When an iron-for-germanium substitution in tetragonal As4 Ge1 Si1 Zn2 in I-4, No. 82 (1 in 4) is calculated with r²SCAN, the net spin magnetization integrated over the cell is 4 μ_B and the largest on-site spin moment is 3.313 μ_B.

We ran GGA-PBEsol on a silicon-for-phosphorus substitution (site 1 of 2) in monoclinic F3 P3 Pb2 Ti2 in P2/m, No. 10 (1 in 9) (remark: doubtful) and found that its N(E) within ~0.4 eV of EF is 0.449 states/eV per atom.

When a nickel-for-zinc substitution (site 2 of 2) in monoclinic Cd1 O3 Zn2 in P21, No. 4 (1 in 8) is calculated with GGA-PBEsol (remark: doubtful: it relaxed to a cell whose proportions differ from the given one's by over 8%), the net spin magnetization integrated over the cell is 2.125 μ_B and the largest on-site spin moment is 1.501 μ_B.

We ran GGA-PBEsol on LuB6 in Pm-3m and found that its cell volume per atom is 10 Å^3/atom.

When rock-salt tin telluride(001) surface (15.7 Å film) is calculated with DFT-LDA, the computed band gap is 0.2 eV. In the lab, bulk SnTe (NaCl type, Fm-3m) shows a band gap of 0.18 eV (300 K).

We ran GGA-PBEsol on an antimony-for-germanium substitution (site 1 of 2) in tetragonal Ge2 Hf1 O8 Zr1 in I-4m2, No. 119 (1 in 6) (remark: doubtful) and found that its ΔE_sub is 3.6 eV.

We ran MACE-MPA-0 (machine-learned potential) on tetragonal La8 Pb5 Sn1 in I-4, No. 82 and found that its Voigt–Reuss–Hill shear modulus is 22.04 GPa, its Hill Young's modulus EH is 54.40 GPa, its highest Gamma-point phonon wavenumber of the calculated cell is 103.4 1/cm, its mixing energy relative to La4Pb3 and La4Sn3 in the I-43d structure is 0.171 meV per atom, its isotropic Poisson ratio (VRH) is 0.234 and its longitudinal wave velocity of the polycrystalline aggregate is 2.853 km/s.

When a two-dimensional crystal of epsilon-gallium telluride in P-6m2, No. 187 (3 layers) is calculated with PET-OMat-S+D3(BJ) (machine-learned potential), the cleavage energy is 0.3 J m-2.

We ran r²SCAN on B3 aluminum arsenide (remark: doubtful: it includes the strain energy of another functional's geometry) and found that its E_form is -0.6 eV atom⁻¹. In experiments on AlAs (F-43m), the formation enthalpy is -27.8 kcal/mol, or -0.603 eV/atom (298 K).

When Sb4Se5S in Pmn21 is calculated with PBE+D3(BJ), the cell volume per atom is 26 Å^3/atom.

We ran DFT-LDA on monoclinic Se1 Sn1 Te3 W1 in C2/m, No. 12 (remark: doubtful: it includes the strain energy of another functional's geometry) and found that its E_form is 0.0 eV atom⁻¹.

When trigonal C2 Pd1 Rb2(11-20) surface in P-3m1, No. 164 (10.7 Å film) is calculated with DFT-LDA, the computed band gap is 1.2 eV. In experiments on C2 Pd1 Rb2 (P-3m1), the optical gap is 2.77 eV (at the absorption edge's inflection point, at an unstated temperature, by diffuse reflectance, on a powder).

When an arsenic-for-germanium substitution in zinc-blende Si0.5Ge0.5 in F-43m, No. 216 (12.5% As) is calculated with revTPSS (remark: doubtful), the net spin magnetization integrated over the cell is 0.003 μ_B and the largest on-site spin moment is 0.000 μ_B.

When substitutional silver in hcp cadmium (under +2% of biaxial strain in the (0001) plane, 2.78% Ag) is calculated with optB88-vdW, the N(E) within ~0.4 eV of EF is 0.343 states/eV per atom.

We ran r²SCAN on a neutral O vacancy in MgO in Fm-3m (54-atom cell, Mg-rich) and found that its energy of formation is 1.5 eV.

When IrCu5Al4 in C2/m is calculated with PET-OMat-S (machine-learned potential), the cell volume per atom is 14 Å^3/atom.

When orthorhombic In2 O8 P1 V1 in Amm2, No. 38 is calculated with GGA-PBEsol, the S-wave velocity of the polycrystalline material is 3.109 km/s and the elastic-constant Debye temperature TD is 439.4 K.

When wurtzite mercury telluride(10-10) surface (15.9 Å film) is calculated with GGA-PBEsol, the avg. NN distance rNN is 2.784 Å, the geometric slab thickness excluding atomic radii is 13.76 Å and the shortest interatomic contact is 2.710 Å.

When orthorhombic ordered Ga0.8Al0.2P(100) surface in Imm2, No. 44 (5.8 Å film) is calculated with GGA-PBE, the surface energy per unit area is 0.8 J m-2.

When a neutral H interstitial in Pt in Fm-3m (27-atom cell) is calculated with GGA-PBE (remark: doubtful: the result may have an error that comes from the set-up or the analysis), the N(E) within ~0.4 eV of EF is 1.406 states/eV per atom.

We ran SCAN on trigonal Mg3 N6 Si1 Sn2 in P31m, No. 157 and found that its mixing energy relative to MgSnN2 and MgSiN2 in the P3m1 structure is -36.86 meV per atom.

We ran GGA-PBEsol on a neutral C vacancy (site 5 of 6) in Ti2Ta2NbVC6 in Amm2 (24-atom cell) (remark: doubtful: it relaxed to a cell whose proportions differ from the given one's by over 8%) and found that its N(E) within ~0.4 eV of EF is 0.390 states/eV per atom.

When a two-dimensional crystal of tetragonal antimony oxybromide (SbOBr) in P4/nmm, No. 129 (2 layers) is calculated with PBE+rVV10L, the computed Eg^dir is 2.229 eV.

We ran HSE on a neutral missing oxygen atom (site 1 of 2) in β-copper gallium oxide (32-atom cell) and found that its computed widest DOS gap near the Fermi level EF is 1.869 eV and its computed energy separation between the highest filled and lowest empty states is 1.869 eV. When CuGaO2 (Pna21) is measured, the optical gap is 1.47 eV (at an unstated temperature, by diffuse reflectance, on a powder).